r²SCAN predicts that Ti5Sn3 in P63/mcm has a calculated VBM–CBM gap of 0.00 eV. r²SCAN gives Ti2PbC in P63/mmc a calculated VBM–CBM gap of 0.00 eV. r2SCAN+U gives triclinic CaFeV(P2O7)2 in P1 a calculated VBM–CBM gap of 1.31 eV. TASK gives Zn2GeTe4 in I-42m a calculated VBM–CBM gap of 1.21 eV. HSE06 gives monoclinic Ca2Sn3O8 in C2/m a calculated VBM–CBM gap of 4.37 eV. HSE06+D3 gives tetragonal Ga4SnSb2Te in I-42m a calculated VBM–CBM gap of 1.00 eV. HSE06 gives orthorhombic DyAsTe in Pnma (remark: 4f levels left out) a calculated VBM–CBM gap of 0.59 eV. HSE06 predicts that rhombohedral Nb3O in R-3c has a calculated VBM–CBM gap of 0.00 eV. r²SCAN gives orthorhombic Ba3In2O5Te in Pmma (nonmagnetic calculation) a calculated VBM–CBM gap of 0.23 eV. HSE06+D3 gives tetragonal ErAgS2 in I41md (remark: 4f levels left out) a calculated VBM–CBM gap of 1.91 eV. As measured, Cd3ZnO4 (alloy, Fm-3m) has an optical gap of 2.8 eV. G0W0@HSE06 with spin-orbit coupling gives Cd3ZnO4 in Pmn21 (start: HSE06) a calculated VBM–CBM gap of 1.86 eV. HSE06 gives orthorhombic Ra2La2O5 in Cmce a calculated VBM–CBM gap of 4.52 eV.